hexagonal Li2O2 (space group #194) / r2SCANh / volume 7.9 Å³ per atom; vs expt.: volume = 8.37 Å³/atom (diffraction)
Bi3Ca (space group #225) / DFT-r2SCAN / volume 31.6 Å³ per atom
Ca5Ir9Si4 (space group #166) / DFT-r2SCAN / magnetic moment 0.00 μB per atom
B2BeMn2 (space group #71), double counting: fixed, kelvin: 600 / PBEsol+DMFT at 600 K with a fixed double counting / magnetic ions' share of the states at the poorer edge of the gap by DMFT, taken as 0 if there is no gap or a wide band sets it 0.0 % / mean lasting moment of the Mn atoms by DMFT 1.0 μB
Ba2Eu2OP2 (space group #139) / r2SCAN+rVV10 / formation energy -1.88 eV per atom
NiPW4 (space group #124) / DFT-r2SCAN / volume 14.0 Å³ per atom
N3Ti7 (space group #160) / DFT-r2SCAN / formation energy -1.25 eV per atom
As2O7Sn (space group #19) / r2SCANh / formation energy -1.39 eV per atom
AuGeSc (space group #186) / DFT-r2SCAN / volume 18.7 Å³ per atom; vs expt.: volume = 18.34 Å³/atom (diffraction)
Pb3Nb4O13 (space group R3m) / r2SCAN+rVV10 / formation energy -2.51 eV per atom
GaGe2Th6 (space group #140) / DFT-r2SCAN / density 10.59 g/cm³ / energy above competing phases 0 meV/atom / cohesive energy 5.70 eV/atom / states at Fermi level 0.75 per eV per atom
PbPd2 (space group #62) / DFT-r2SCAN / shear modulus 25 GPa / Young's modulus 69 GPa
NaLuMo2O8 (space group P2) / DFT-r2SCAN / density 5.81 g/cm³ / cohesive energy 5.83 eV/atom
Al11Cs16Lu5O32 (space group #1) / DFT-HSE06 / formation energy -2.61 eV per atom
CoNbPt2 (space group #139) / DFT-r2SCAN (remark: the magnetic order is undecided) / largest atomic moment 1.79 μB / magnetisation 0.00 T / size of the spin polarisation at Fermi level 0.0 % / lead of parallel spins over the best other order 0.0 meV per magnetic atom
Al8Fe4Np (space group #139) / DFT-r2SCAN / formation energy -0.33 eV per atom
CrF6FeLi (space group #102) / r2SCAN+U / density 3.80 g/cm³ / energy above competing phases -16 meV/atom
FeKO2 (space group #166) / DFT-r2SCAN / computed least direct gap 1.53 eV
IrKNaO4 (space group #15) / r2SCAN+rVV10 / magnetic moment 0.00 μB per atom
Cd3Te4Tl2 (space group #134) / DFT-HSE06 / computed band gap 1.03 eV
Al3C5Hf3 (space group #194) / DFT-r2SCAN / volume 11.9 Å³ per atom
BaLiP2Sc (space group #119) / HSEsol / computed band gap 1.28 eV
H5B7O8 (space group C2) / DFT-PBE / computed least direct gap 5.89 eV
Pb2Pd (space group #140) / DFT-PBEsol / formation energy -0.21 eV per atom
Li6NbO6Tl (space group #166) / DFT-r2SCAN / volume 10.2 Å³ per atom
NiO3Sr2 (space group #63) / DFT-r2SCAN / formation energy -2.14 eV per atom
SrTh4O9 (space group I-4) / DD-r2SCANH with spin-orbit coupling / computed band gap 5.51 eV
NaO3Ru (space group #227) / DFT-r2SCAN / volume 12.8 Å³ per atom
NaClO2 (space group C2/c) / DFT-HSE06 / computed band gap 4.30 eV
Cs2NaO4V (space group #11) / DFT-PBE / magnetic moment 0.00 μB per atom
B12Be2Mg5 (space group #166) / DFT-PBE / magnetic moment 0.00 μB per atom
Rh3Te2 (space group #63) / DFT-PBE / formation energy -0.23 eV per atom